crystal  space group  theory  remark  ΔHf [eV per atom]  measured
CsBiTe2  R-3m  GGA-PBEsol  -  -0.61  -
InAl4N5  Imm2  r2SCAN+SOC  doubtful: it includes the strain energy of another functional's geometry  -1.27  -
SbGaO₃  Pcca  WC  doubtful: it includes the strain energy of another functional's geometry  -1.53  -
MgOCl  C2/m  RPA@r2SCAN  -  -1.98  -
W₄GaGeC₂  P6̄m2  LDA  doubtful: it includes the strain energy of another functional's geometry  0.05  -
TlZnInI2Br4  C2  GGA-PBEsol  -  -0.86  -
La₂AsSb  P4/mmm  r²SCAN  -  -1.64  -
SrHgC2O6  R-3  MACE-MPA-0 (machine-learned potential)  -  -1.76  -
ZrTaNb₂  Fm3̄m  GGA-PBEsol  -  0.07  -
HfTe  P6̄m2  SCAN  -  -0.71  -
LaCuAlSi2  I4mm  r²SCAN  -  -0.46  -
RbCsAuBi  Ama2  HSE06  -  -0.47  -
CGe2Pb5  I-42m  PET-MAD-S 1.6 (machine-learned potential)  -  0.56  -
NiWTe  P3m1  r2SCAN+rVV10  -  0.69  -
Ba₂SrRuO₆  R3̄  HSE06  not the ground state  -2.11  -
BaScSe₂  R3̄m  HSE06  -  -1.95  -
GaAl2B2Sb5  R3m  r²SCAN  -  0.14  -
CaYSeS  R3m  r2SCAN+SOC  -  -2.26  -
Rb₂AuI  Cmcm  PET-MAD-S 1.6 (machine-learned potential)  -  -1.05  -
FrBiN2  Fd-3m  r²SCAN  -  0.91  -
CaRuZn  Imma  HSE06  -  -0.15  -
Ti₃Os  Immm  HSE06  -  -0.48  -
Ga₄N₂AsSb  Pmm2  PET-OMAD-S (machine-learned potential)  -  -0.05  -
Ca₂AuCuP₂  P6̄m2  vdW-DF2  -  -0.89  -
La4Al4SeS  C2/m  r²SCAN  -  -1.26  -
rhombohedral potassium niobate  -  GGA-PBEsol  -  -2.62  KNbO3 (orthorhombic perovskite, Amm2): formation enthalpy -1336 kJ/mol (powder, 298 K, oxide melt solution calorimetry with thermochemical cycle)
arsenic sulfoiodide  C2/m  MACE-MPA-0+D3(BJ) (machine-learned potential)  -  -0.39  -
Ba₂SbBr  P4/mmm  GGA-PBEsol  -  -1.55  -
MnPt₅  Cmmm  r2SCAN+rVV10  -  -0.36  -
Mg₂NiPd₃Al₂  I4mm  r²SCAN  -  -0.72  -
Be₂Ge₂P₃As  C2  PET-OMat-S (machine-learned potential)  -  -0.26  -
BiSbSTe2  Cm  GAM  doubtful: it includes the strain energy of another functional's geometry  -0.07  -